Calculated properties

According to GW (G0W0 from PBE), half-Heusler TiCoSb in F-43m (+2.4% biaxial strain in the (111) plane, other dimensions held) has a calculated smallest direct gap of 1.826 eV.
At the GGA-PBEsol level, Cu3In2AlO6 in P-3m1 (-1% (10-10) biaxial strain) shows a calculated smallest direct gap of 1.044 eV.
When TiO2 (anatase, I41/amd) is measured, the smallest direct gap is 3.5 eV. At the r²SCAN+rVV10 level, TiO2 in P4_2/nmc shows a calculated smallest direct gap of 2.854 eV.
Measurements on unstrained HfO2 (phase not stated) find a smallest direct gap of 5.9 eV. At the LDA level, rutile HfO2 (-0.8% (001) biaxial strain) shows a calculated smallest direct gap of 4.020 eV.
At the GW (G0W0 from PBE) level, Ga3AlP4 in Cm shows a calculated smallest direct gap of 2.166 eV.
Measurements on Ga0.5In0.5Sb (alloy, F-43m) find a band gap of 0.34 eV. At the LAK level, CuAu-ordered InGaSb2 in P-4m2 shows a calculated smallest direct gap of 0.316 eV.
According to PBE+D3(BJ), PtS2 in P6_3mc (constrained to the SnS2 lattice) has a calculated smallest direct gap of 1.201 eV.
According to HSE03, BaSrHf2O6 in R3m has a calculated smallest direct gap of 5.111 eV.
According to BLYP+D3(BJ), Ga5AlN6 in Cm (at 2.5 GPa) has a calculated smallest direct gap of 2.319 eV.
According to GGA-PBEsol, alpha-CdSO4 in Pmn2_1 has a calculated smallest direct gap of 3.011 eV.
According to HSE06@PBE, GaAlSb2 in R3m has a calculated smallest direct gap of 0.635 eV.
At the rev-vdW-DF2 level, WMoSe2Te2 in P-6m2 shows a calculated smallest direct gap of 0.795 eV.
According to SCAN, Sc2In2AlN5 in C2/m (uniaxial strain ∥ [010]: -0.75%) has a calculated smallest direct gap of 2.045 eV.
At the HSE06 level, AuAsO2 in R-3m shows a calculated smallest direct gap of 2.663 eV.
At the GW (G0W0 from PBE) level, perovskite-type RbNbO3 in Amm2 (-1.5% (001) biaxial strain) shows a calculated smallest direct gap of 4.388 eV.
At the SCAN level, HfSn3O8 in P2/m shows a calculated smallest direct gap of 1.824 eV.
At the WC level, Cd3MgS3Se in P3m1 shows a calculated smallest direct gap of 1.207 eV.
At the LDA level, Sc3InAl2N6 in Cm (-0.75% biaxial strain in the (001) plane) shows a calculated smallest direct gap of 1.150 eV.
According to HSE06, LiCuS in P6_3/mmc (under biaxial strain of +3% in the (0001) plane, other dimensions fixed) has a calculated smallest direct gap of 1.489 eV.
According to HSE03, CdPbO2 in P4/nmm has a calculated smallest direct gap of 2.287 eV.
At the HSE06@PBE level, In5AlP4As2 in P3m1 shows a calculated smallest direct gap of 1.118 eV.
At the r²SCAN level, Rb3As5O9 in P31m (on the lattice of Cs3As5O9) shows a calculated smallest direct gap of 3.611 eV.
Experimentally, Si3N4 (γ, spinel, Fd-3m) at ambient pressure has a band gap of 5.05 eV. According to HSE06@PBE, beta-Si3N4 in P6_3/m (at 5 GPa) has a calculated smallest direct gap of 6.108 eV.
Experimentally, SiO2 (P42/mnm) has an optical gap of 8.75 eV (single crystal, 290 K, optical absorption threshold). According to HSEsol, high quartz (SiO2) has a calculated smallest direct gap of 7.369 eV.
According to LDA, AlB3As4 in Imm2 has a calculated smallest direct gap of 0.688 eV.
At the GFN1-xTB (tight binding) level, B5NP4 in Cm (uniaxial strain ∥ [010]: -3%) shows a calculated smallest direct gap of 2.218 eV.
According to GW (G0W0 from PBE), CsPbI3 in Pm-3m (constrained to the CsPbBr3 lattice) has a calculated smallest direct gap of 1.117 eV.
Experimentally, unstrained ZnSe0.5Te0.5 (alloy, F-43m) has a band gap of 2.3 eV. According to HSE06@PBE, Zn2SeTe in R3m (+1% biaxial strain in the (0001) plane) has a calculated smallest direct gap of 1.403 eV.
According to LDA, In6Al2P7As in P3m1 has a calculated smallest direct gap of 0.895 eV.
At the GGA-PBEsol level, Ge3Si3N8 in R3 (+2.25% biaxial strain in the (0001) plane, other dimensions held) shows a calculated smallest direct gap of 2.274 eV.
At the HSE06 level, Sr3ZrHf2O9 in P4/mmm shows a calculated smallest direct gap of 5.444 eV.
According to WC, Bi2O2Se in I4/mmm has a calculated smallest direct gap of 1.328 eV.